First-principles data

Crystal & Space group & System & expt. & Functional & Remark & Result \\
\hline
CsMnCl3 & R3m & - & a = 7.29, c = 27.48 Å (diffraction) & PBEsol & - & lattice constant a 7.182 Å; lattice constant c 26.73 Å \\
GeAs₂Te₄ & R3̄m, rhombohedral & free-standing 2D crystal, 2L & - & LDA & - & cleavage energy 0.3 J/m2 \\
Tl₄CdHgSe₄ & P2/m, monoclinic & - & - & r²SCAN & - & density 7.715 g/cm³; mean distance to the nearest neighbour 2.734 Å; lattice constant a 6.349 Å; lattice constant b 4.204 Å; lattice constant c 11.66 Å; β of the conventional cell 90.70 ° \\
In6AlP7 & Cm & neutral P vacancy (site 4 of 4), 28-atom cell & - & r²SCANh & doubtful: the moment doesn't fit the electron count, so bands are partly filled on this k-mesh & calculated widest gap near the Fermi level 0.525 eV; calculated gap between filled and empty levels 0.000 eV; net spin moment of the cell 0.750 μB; largest spin moment on one atom 0.083 μB \\
Fe₄CoAl₂ & R3̄m, rhombohedral & - & - & EAM (force field) & - & volume 12 Å³/atom \\
Fe₂Nb₂O₇ & C2/m, monoclinic & (010)-oriented surface, film thickness 8.1 Å & - & r²SCAN & - & ionization energy 4.9 eV \\
ZrTiV2Si8 & P1 & neutral V vacancy (10-fold site), 36-atom cell & - & PBEsol & - & density of states within about 0.4 eV of the Fermi level 0.416 states/eV per atom \\
Li₄HfTi₃Rh₄Pb₄ & P4̄3m, cubic & - & - & LAK & - & volume 17 Å³/atom \\